When Ga4Al2SbPAs4 [C2] (+2% biaxial strain in the (001) plane) is calculated with PET-MAD-S 1.6+D3(BJ) (machine-learned potential), the volume per atom is 23 Å³/atom.
We ran MS2 on Heusler TaRu₂Al [Fm3̄m] (15 GPa) and found that its volume per atom is 14 Å³/atom.
When Sr2BiNbSe6 [P4/mmm] is calculated with GGA-PBE, the volume per atom is 31 Å³/atom.
We ran optB88-vdW on ordered Hf₀.₇₅Ti₀.₂₅N [R3̄m] and found that its volume per atom is 11 Å³/atom.
When cubic CsGeI3 [Pm-3m] is calculated with r²SCAN, the volume per atom is 42 Å³/atom. In the lab, CsGeI3 (R3m) shows a volume of 42.79 Å³/atom (293 K, diffraction).
When ordered Ge₀.₃₁₂₅Si₀.₆₈₇₅ [Pm] is calculated with PET-MAD-S 1.6 (machine-learned potential), the volume per atom is 21 Å³/atom.
We ran r²SCAN on In₂NP [P3m1] and found that its volume per atom is 20 Å³/atom.
When SnSe₂ [Ibam] (+1% [100] uniaxial strain) is calculated with PBE+D3(BJ), the volume per atom is 32 Å³/atom. In the lab, unstrained SnSe2 (P-3m1) shows a volume of 25.74 Å³/atom (diffraction).
When cubic LaAlO₃ [Pm3̄m] ((001) plane strained biaxially by +2%) is calculated with PET-MAD-S 1.6 (machine-learned potential), the volume per atom is 11 Å³/atom. Experiment gives unstrained LaAlO3 (Pm-3m) a volume of 11.11 Å³/atom (diffraction).
When LaAuSi [I4₁md] is calculated with SevenNet-0 (machine-learned potential), the volume per atom is 24 Å³/atom.
When Mg2CrSeO8 [Amm2] is calculated with CHGNet 0.3.0 (machine-learned potential), the volume per atom is 13 Å³/atom.
When HfNbAl6 [C2/m] is calculated with PET-OMat-S (machine-learned potential), the volume per atom is 17 Å³/atom.
When 4H-SiC (15 GPa) is calculated with GGA-PBE, the volume per atom is 10 Å³/atom. In the lab, SiC (R3m) at ambient pressure shows a volume of 10.35 Å³/atom (diffraction).
We ran Stillinger-Weber (force field) on ordered ZnS₀.₈Se₀.₂ [Cm] and found that its volume per atom is 21 Å³/atom.
We ran PET-MAD-S 1.6 (machine-learned potential) on Ge₂BiSb₃Se₈ [C222] and found that its volume per atom is 27 Å³/atom.
We ran GGA-PBEsol on La₂InAl₂Sb [Imm2] ((001) plane strained biaxially by -3%) and found that its volume per atom is 25 Å³/atom.
We ran GGA-PBEsol on YBiIn₂O₆ [P3̄m1] ((0001) plane strained biaxially by +1.5%) and found that its volume per atom is 15 Å³/atom.
We ran GGA-PBEsol on ordered MgSe₀.₂₅Te₀.₇₅ [P4̄m2] and found that its volume per atom is 31 Å³/atom.
We ran GGA-PBE on Sn₃N₄ [I4̄3d] and found that its volume per atom is 15 Å³/atom.
We ran PET-OMat-S (machine-learned potential) on ThSi [P6₃/mmc] and found that its volume per atom is 33 Å³/atom. In experiments on ThSi (Pnma), the volume is 24.08 Å³/atom (diffraction).
When cubic AlP ((111) plane strained biaxially by +0.8%) is calculated with MACE-MPA-0 (machine-learned potential), the volume per atom is 21 Å³/atom.
We ran GGA-PBEsol on CuAlCl₄ [P4̄2c] (+0.5% [001] uniaxial strain) and found that its volume per atom is 24 Å³/atom. In the lab, unstrained CuAlCl4 (Pna21) shows a volume of 25.06 Å³/atom (293 K, diffraction).
When hcp Cd is calculated with SevenNet-l3i5 (machine-learned potential), the volume per atom is 23 Å³/atom. In experiments on it, the volume is 21.59 Å³/atom (diffraction).
When ordered AlP₀.₅As₀.₅ [R3m] is calculated with GFN1-xTB (tight binding), the volume per atom is 21 Å³/atom.